First-principles data

We ran DFT-r2SCAN on hexagonal Ta4GaC3 in No. 194 and found that its mass density is 13.58 g/cm³, its decomposition energy ΔEd (compound minus competing phases) is -8 meV per atom, its atomization energy per atom is 7.85 eV per atom and its DOS(EF) is 0.30 per eV per atom. When orthorhombic MgCuBe in No. 63 is calculated with DFT-r2SCAN, the formation energy per atom is -0.09 eV per atom. We ran DFT-PBE on tetragonal UCu2Si2 in No. 139 and found that its total magnetic moment per atom is 0.00 μ_B/atom. Measurements on it find a net moment of 0.35 μB/atom (at 2 K, by magnetisation measurements, on a single crystal). We ran DFT-r2SCAN on trigonal NaSiH2 in No. 164 and found that its mass density is 1.19 g/cm³, its decomposition energy ΔEd (compound minus competing phases) is 71 meV per atom and its atomization energy per atom is 2.68 eV per atom. When MnGeN2 in Pna21 is calculated with DFT-r2SCAN, the maximum local magnetic moment is 3.86 Bohr magnetons, the net magnetization is 0.00 T and the ferromagnetic stabilization energy relative to the lowest competing magnetic order is -224 meV per magnetic atom. Experimentally, it has an ordered moment of 3.5 μB (for Mn, 298 K). When hexagonal Ca2PbCl6 in No. 174 is calculated with a fit to the RPA's screening (on r2SCAN's bands), the screening parameter μ is 1.31 Å⁻¹. We ran r2SCAN+rVV10 on monoclinic AlSb2Te2BrCl4 in No. 15 and found that its total magnetic moment per atom is 0.00 μ_B/atom. When triclinic CsP3O8 in No. 1 is calculated with DFT-r2SCAN, the calculated minimum direct band gap is 5.90 eV. When cubic HfZn in No. 221 is calculated with DFT-r2SCAN, the formation energy per atom is -0.23 eV per atom. When trigonal ordered Rb0.5Na0.5Cu3S2 in No. 164 is calculated with DFT-r2SCAN, the calculated VBM–CBM gap is 1.32 eV. When hexagonal Zr2Be3Si in No. 187 is calculated with DFT-r2SCAN, the formation energy per atom is -0.49 eV per atom. We ran DFT-PBE on cubic Pt7Cu in No. 225 and found that its total magnetic moment per atom is 0.00 μ_B/atom.